DFT results

- GeSi2N4 in Pm, No. 6, at 3 GPa: DFT-PBEsol theoretical smallest direct gap 3.905 eV
- Sr2H2ClBr in P4mm, No. 99, at 16 GPa: HSE06@PBE theoretical smallest direct gap 3.943 eV
- ScAl3N4 in P3m1, No. 156, at 4 GPa: DFT (LDA) theoretical band gap 2.94 eV
- lonsdaleite (carbon) in P63/mmc, No. 194: DFT-PBE (remark: without LO-TO splitting) top optical phonon 1296 cm-1; vs experimental value: C (diamond, Fd-3m): highest zone-centre phonon = 1331 cm⁻¹ (Raman)
- Li5ZrNAs2 in P4/mmm, No. 123: MACE-MPA-0 (machine-learned potential) (remark: without LO-TO splitting) top optical phonon 521 cm-1
- PbSnCl4, sheet, +1% uniaxial strain along a shortest lattice vector: DFT-PBEsol electron affinity 4.35 eV
- TaNb5N6 in P-62m: DFT (r2SCAN) density of states within about 0.4 eV of the Fermi level 0.176 states/eV per atom
- NaYOS in Pmm2, No. 25: SevenNet-0+D3(BJ) (machine-learned potential) shear modulus (Hill average) 9.46 GPa, Young's modulus (Hill average) 26.47 GPa, Poisson's ratio (Hill average) 0.400, longitudinal speed of sound in a polycrystal 4.380 km/s, transverse speed of sound in a polycrystal 1.790 km/s, elastic Debye temperature 213.7 K
- β-molybdenum(IV) telluride: r2SCAN+D3(BJ) shortest distance from Te to its first shell of neighbours 2.696 Å, longest distance from Te to its first shell of neighbours 2.822 Å
- Au3Cu5Sn8 in Pm, No. 6: WC density of states within about 0.4 eV of the Fermi level 0.322 states/eV per atom
- 8H-carborundum in P63mc, No. 186, started as P63mc (form 1): SevenNet-0 (machine-learned potential) volume 10.5 Å³/atom; vs experimental value: volume = 10.34 Å³/atom (8-layer polytype, diffraction)
- Co3NiSi8 in Cmmm, No. 65: DFT-PBE volume 13.0 Å³/atom
- trigonal tellurium in P3121, No. 152, +2% biaxial strain in the (0001) plane, other dimensions held: DFT (r2SCAN) energy relative to the unstrained cell 2.057 meV/atom, mean in-plane stress, positive in tension 0.460 GPa
- YScSi2O7 in C2, No. 5, +3% biaxial strain in the (010) plane, other dimensions held: GW (G0W0@PBEsol) theoretical band gap 7.22 eV
- dicalcium germanate in P21/c, No. 14: HSE03 theoretical band gap 5.52 eV
- Ba2TiSnO6 in P4/mmm, -1% biaxial strain in the (110) plane: DFT (r2SCAN) mean electron mass 0.40 m_e
- cinnabar-type mercury monoxide, -1.5% biaxial strain in the (0001) plane: DFT (LDA) lowest optical phonon at the zone centre (negative if imaginary) 37.78 cm⁻¹
- InGaAlSb3 in P3m1: DFT-PBEsol bulk modulus 48 GPa
- rutile-type silicon(IV) oxide: DFT (LDA) volume 7.7 Å³/atom; vs experimental value: volume = 7.77 Å³/atom (diffraction)
- titanium(IV) selenide, isolated sheet: r2SCAN+rVV10 density of states within about 0.2 eV of the Fermi level 0.269 states/eV per atom
- VCuI2F in C2/m, No. 12: DFT-PBEsol volume 22.4 Å³/atom
- FeCoF4 in Cmmm, No. 65: DFT-PBEsol (remark: doubtful: it includes the strain energy of another functional's geometry) energy of formation -1.71 eV/atom
- Sn2GeC in P-4m2, No. 115, +2% biaxial strain in the (001) plane: DFT (r2SCAN) lattice constant a 4.012 Å, lattice constant c 5.567 Å, density 5.969 g/cm³, mean distance to the nearest neighbour 2.384 Å, shortest distance from C to its first shell of neighbours 2.320 Å, longest distance from C to its first shell of neighbours 2.320 Å
- B2AlP2As in P3m1, No. 156: DFT-PBE hole mass (harmonic mean over directions) 0.337 m_e, shear modulus (Hill average) 83.48 GPa, Young's modulus (Hill average) 200.2 GPa, elastic constant C11 224.3 GPa, elastic constant C12 44.57 GPa
- Ga4Se3S in P3m1: PET-OMat-S+D3(BJ) (machine-learned potential) lowest optical phonon at the zone centre (negative if imaginary) 19.52 cm⁻¹
- Co2Ni2Cu4Al7 in P3m1, No. 156, -1.2% biaxial strain in the (0001) plane: DFT-PBE strain normal to the (0001) plane 0.603 %
- Cu2AlSe2 in I4/mmm: PET-OMat-S (machine-learned potential) energy of formation -0.04 eV/atom
- calcium titanium trioxide in P4mm, No. 99: DFT (LDA) static permittivity 52.0; vs experimental value: CaTiO3 (Pnma): static permittivity = 170
- Mg2ZnO3 in P-6m2, No. 187, +1% biaxial strain in the (0001) plane, other dimensions held: DFT-PBE hole mass (harmonic mean over directions) 1.762 m_e, energy relative to the unstrained cell 1.858 meV/atom, mean in-plane stress, positive in tension 2.826 GPa
- PtPdTe2S2 in Pm, No. 6: optB88-vdW density of states within about 0.2 eV of the Fermi level 0.215 states/eV per atom
- Mg3F2Br4 in I4/mmm: DFT-PBEsol hole mass (harmonic mean over directions) 1.340 m_e
- CoNi2Si6 in I4/mmm, at 4.5 GPa: DFT-PBEsol volume 12.4 Å³/atom